revPBE run on CoCu₂ in I4/mmm finished: density of states within about 0.2 eV of the Fermi level = 0.760 states/eV per atom, mean Fermi velocity = 3.756 10⁵ m/s, spin polarisation near the Fermi level = -60.73 %, largest spin moment on one atom = 1.605 μB
DFT-PBEsol run on GeRuTi in P4/nmm, Zn_Ge, 1 out of 8 finished: lattice constant a = 3.966 Å, lattice constant c = 6.023 Å, mean distance from the doped site to its 9 nearest neighbours = 2.691 Å, change in volume per atom = 0.447 %
DFT (LDA) run on CGeSi₂ in P3m1 (remark: doubtful: it includes the strain energy of another functional's geometry) finished: energy of formation = 0.4 eV per atom
DFT-PBEsol run on ScInZr2N4 in R3m, Al substituting for In, 1 in 4 finished: substitution energy = -2.3 eV
DFT-PBEsol run on GeSi7 in P1, neutral Ge-on-Si antisite (site 3 of 7), 32-atom cell finished: mean outward shift of the defect site's first shell of neighbours = 0.035 Å, largest shift of a host atom = 0.036 Å
HSE06@PBE run on (001) rock-salt AgCl surface in Fm-3m, d_slab = 8.4 Å finished: ionization potential = 6.7 eV [measured: AgCl (Fm-3m): ionisation energy = 6 eV (photoemission threshold)]
DFT (LDA) run on S₃SeTaW in P3m1, P_Se, 1 out of 4 (remark: doubtful) finished: density of states within about 0.4 eV of the Fermi level = 0.471 states/eV per atom
HSE06@PBE run on (100) matlockite-type BaClF surface in P4/nmm, d_slab = 8.9 Å finished: ionization potential = 7.4 eV
DFT-HSE06 run on MoSe₃TeW in Imm2, neutral V_Mo, 24-atom supercell finished: computed widest gap near the Fermi level = 0.279 eV, computed gap between filled and empty levels = 0.254 eV
PET-OMat-S (machine-learned potential) run on breithauptite (NiSb) in P6₃/mmc, (10-10) face, d_slab = 3.4 Å finished: surface energy = 0.8 J/m²
PBE+D3(BJ) run on (110) 3C-CSi surface, H-capped slab of thickness 9.3 Å finished: electron affinity = 3.1 eV
DFT (LDA) run on (100) CoGeNiSi surface in P2₁, d_slab = 13.7 Å finished: density of states within about 0.2 eV of the Fermi level = 0.455 states/eV per atom
vdW-DF-cx run on (11-20) CdPbSSe surface in R3m, d_slab = 6.1 Å finished: electron affinity = 3.0 eV
DFT-PBEsol run on AgLi in P6₃/mmc (remark: doubtful: it includes the strain energy of another functional's geometry) finished: energy of formation = -0.1 eV per atom
HSE06@PBE run on matlockite (ClFPb), (100) face, d_slab = 8.0 Å finished: computed band gap = 4.8 eV [measured: bulk ClFPb (P4/nmm): band gap = 5.2 eV (single crystal, reflection spectroscopy)]
DFT-r2SCAN run on Ag2Cu2Al in I4mm, (110) surface, 6.3 Å film finished: work function = 4.6 eV
LAK run on rock-salt AlAs in Fm-3m, neutral As-on-Al antisite, 54-atom cell (remark: doubtful) finished: density of states within about 0.4 eV of the Fermi level = 0.298 states/eV per atom
DFT-PBEsol run on Hf2ZrWC4 in C2/m finished: density of states within about 0.2 eV of the Fermi level = 0.292 states/eV per atom
DFT-r2SCAN run on (010) Ag₂S surface in Cmcm, d_slab = 3.5 Å finished: surface energy = 0.2 J/m²
PW91 run on (10-10) NiPd surface in R-3m, d_slab = 6.1 Å finished: work function = 5.0 eV
DFT-PBEsol run on NaLaZn4P4 in P2/m finished: volume = 19 Å³ per atom
DFT-PBEsol run on (11-20) 2H delafossite AgAlO₂ surface, d_slab = 5.8 Å finished: electron affinity = 3.8 eV
DFT-PBE run on (11-20) Al₃CuNi surface in P3m1, d_slab = 6.2 Å finished: mean distance to the nearest neighbour = 2.436 Å, distance between the film's outermost nuclei = 4.242 Å, shortest distance between two atoms = 2.376 Å
DFT-r2SCAN run on Si in P-1, neutral Si vacancy (site 4 of 4), 32-atom cell, from the pure elements (remark: doubtful: it includes the strain energy of another functional's geometry) finished: defect formation energy = 3.1 eV